Q: What does PW91 give for beta-MnO$_{2}$ (under biaxial strain of +1.2% in the (001) plane)?
A: The magnetic moment is 0.00 μB per atom.

Q: What does DFT-PBE give for rhombohedral Li$_{2}$NbBiO$_{6}$ (R$\bar{3}$, No. 148) (under biaxial strain of +4.5% in the (0001) plane, other dimensions fixed)?
A: The mean distance to the nearest neighbour is 2.054 Å, the shortest distance from O to its first shell of neighbours is 2.019 Å and the longest distance from O to its first shell of neighbours is 2.193 Å.

Task: estimate the DFT-PBEsol result for a 2D form of WMoSe$_{2}$Te$_{2}$ (remark: doubtful).
Answer: ionization energy 4.64 eV

Q: What does SCAN give for Cd2Hg2ZnSe5 (Imm2) (on the lattice of Cd2Hg2ZnS5)?
A: The calculated smallest direct gap is 0.481 eV.

Q: What does WC give for monoclinic Fe$_{6}$ZnSi (P2/m, No. 10)?
A: The density of states within about 0.2 eV of the Fermi level is 0.645 states/eV per atom, the spin polarisation near the Fermi level is -1.16 % and the largest spin moment on one atom is 2.492 μB.

Q: What does TPSS give for monoclinic Ir$_{7}$Ni (C2/m, No. 12) (under biaxial strain of +2.4% in the (100) plane)?
A: The volume is 14.4 Å³ per atom.

Task: estimate the DFT-PBE result for HfTiS4 (I-4m2) (+1.5% biaxial strain in the (100) plane, other dimensions held).
Answer: energy relative to the unstrained cell 3.751 meV/atom and mean in-plane stress, positive in tension 1.723 GPa

Q: What does PET-OMat-S (machine-learned potential) give for hexagonal CoNi$_{4}$Cu$_{5}$ (P$\bar{6}$m2, No. 187) (under biaxial strain of -3% in the (0001) plane)?
A: The energy relative to the unstrained cell is 27.40 meV/atom and the mean in-plane stress, positive in tension is -13.82 GPa.

Q: What does DFT-PBEsol give for GaB4N3As2 (R3m)?
A: The density is 5.017 g/cm³, the mean distance to the nearest neighbour is 1.686 Å, the lattice constant a is 3.049 Å, the lattice constant c is 37.59 Å and the mean distance from the As site to its first shell of neighbours is 1.969 Å.

Task: estimate the DFT-PBEsol result for orthorhombic KNbO$_{3}$ (under biaxial strain of +1% in the (100) plane).
Answer: calculated smallest direct gap 2.957 eV

Q: What does DFT-PBEsol give for RbLuAsI (R3m)?
A: The hole mass (harmonic mean over directions) is 0.749 m_e, the shear modulus (Hill average) is 16.36 GPa, the Young's modulus (Hill average) is 41.28 GPa, the elastic constant C11 is 56.26 GPa and the elastic constant C12 is 18.80 GPa.

Task: estimate the MACE-MPA-0 (machine-learned potential) result for PbTiO3 (R3m).
Answer: volume 13.0 Å³ per atom
In experiments on PbTiO3 (P4mm), the volume is 12.66 Å³/atom (90 K, diffraction).

Q: What does PBE+U give for orthorhombic BaFeSiO$_{4}$ (Pnma, No. 62)?
A: The volume is 15.1 Å³ per atom.

Task: estimate the LAK result for tetragonal Cr$_{2}$MnFe (P4/mmm, No. 123) (remark: doubtful).
Answer: mean Fermi velocity 2.291 10⁵ m/s

Q: What does DFT (r2SCAN) give for orthorhombic Cu$_{2}$AlGaO$_{4}$ (Imm2, No. 44) (under biaxial strain of +1% in the (001) plane, other dimensions fixed)?
A: The mean distance to the nearest neighbour is 1.898 Å, the shortest distance from Cu to its first shell of neighbours is 1.877 Å and the longest distance from Cu to its first shell of neighbours is 1.884 Å.

Task: estimate the DFT-PBE result for TaMoCo2Al4 (Pmm2) (remark: not the ground state).
Answer: formation energy -0.14 eV per atom

Task: estimate the GLLB-SC result for zinc-blende GeC (F-43m) (-2.25% biaxial strain in the (110) plane).
Answer: electron effective mass 0.32 electron masses

Task: estimate the DFT-PBE result for tetragonal Al$_{3}$NSb$_{2}$ (I$\bar{4}$m2, No. 119).
Answer: density of states within about 0.2 eV of the Fermi level 0.213 states/eV per atom

Q: What does DFT (r2SCAN) give for tetragonal Ti$_{2}$TaNbRu$_{4}$ (P4/mmm, No. 123) (+1% [110] uniaxial strain)?
A: The energy relative to the unstrained cell is 0.984 meV/atom and the uniaxial stress, positive in tension is 1.895 GPa.

Q: What does DFT-PBE give for trigonal HgZn$_{3}$S$_{4}$ (P3m1, No. 156) (under biaxial strain of -0.75% in the (0001) plane)?
A: The strain normal to the (0001) plane is 0.474 %.

Q: What does DFT (LDA) give for monoclinic MnFe$_{7}$ (P2/m, No. 10)?
A: The density of states within about 0.2 eV of the Fermi level is 1.104 states/eV per atom, the spin polarisation near the Fermi level is 41.97 % and the largest spin moment on one atom is 2.184 μB.

Task: estimate the DFT-PBE result for WZ InP.
Answer: calculated band gap 0.50 eV
Experiment gives InP (P63mc) a band gap of 1.42 eV (nanostructure, 300 K, photoluminescence).

Task: estimate the EAM (force field) result for rhombohedral AuAg (R$\bar{3}$m, No. 166).
Answer: volume 16.8 Å³ per atom

Task: estimate the DFT-PBEsol result for a sheet of NbMoSe2Te2 (remark: doubtful).
Answer: work function 5.00 eV

Task: estimate the MACE-MPA-0 (machine-learned potential) result for FeCoB (Fmmm).
Answer: volume 8.9 Å³ per atom

Q: What does RPBE give for MoSi3O8 (P-4m2) (at 12 GPa)?
A: The calculated band gap is 0.00 eV.

Q: What does PET-OMat-S (machine-learned potential) give for TiTa2NbO8 (Cmmm)?
A: The volume is 11.8 Å³ per atom.

Task: estimate the DFT-PBEsol result for tetragonal Pb$_{2}$TiTaO$_{6}$ (P4/mmm, No. 123).
Answer: density of states within about 0.2 eV of the Fermi level 0.293 states/eV per atom, spin polarisation near the Fermi level 16.06 % and largest spin moment on one atom 0.341 μB

Task: estimate the MACE-MPA-0 (machine-learned potential) result for monoclinic Pb$_{2}$GeSiO$_{8}$ (Pm, No. 6).
Answer: lowest optical phonon at the zone centre (negative if imaginary) 75.69 cm⁻¹

Q: What does DFT (LDA) give for chalcopyrite AgAlTe$_{2}$ (-1.5% [100] uniaxial strain)?
A: The lowest optical phonon at the zone centre (negative if imaginary) is 34.19 cm⁻¹.

Task: estimate the DFT (LDA) result for monoclinic HfTa$_{3}$Si$_{4}$ (Pm, No. 6).
Answer: volume 15.2 Å³ per atom

Q: What does GFN1-xTB (tight binding) give for GaP (at the lattice parameters of InP) (remark: without LO-TO splitting)?
A: The highest zone-center phonon is 223 cm⁻¹.
Experimentally, unstrained GaP (zinc blende, F-43m) has a highest zone-centre phonon of 367 cm⁻¹ (Raman spectroscopy).